Simulation summary

ScNi (221) surface (space group Pm-3m), no spin by r²SCAN+rVV10 → workfunction 3.45 eV
ordered Sn0.5Ge0.5F3 (space group Fm-3m) by r²SCAN0 → formation enthalpy -2.59 eV/atom
Na6CoF8 (100) surface (space group Fm-3m) by r²SCAN → γ_surf 0.38 J/m2
Rh2Be2Zn (space group P4/mbm) by r²SCAN → computed VBM–CBM gap 0.00 eV
Hf2ZrO (021) surface (space group Cc) by r²SCAN+rVV10 → γ_surf 2.17 J/m2
MgIr2O6 (space group P-31m) by r²SCAN → density 8.40 g/cm^3, ΔE vs. competing phases 111 meV/atom, crystal binding energy relative to isolated atoms 4.90 eV/atom
Fe5Co (space group Cmmm), pH: 7 by a Pourbaix diagram (r²SCAN, with tabulated energies of ions and oxides) → ΔG_pbx (pH 7, 1.23 V) 3.58 eV/atom, proportion of atoms other than O and H forming aqueous or gaseous species at 1.23 V and pH 7 0.00 %, volume of O-bearing solid corrosion products normalized to the volume of material consumed (pH 7, 1.23 V) 2.2
Ca5Bi3O (space group I4/mcm) by r²SCAN → K0 40 GPa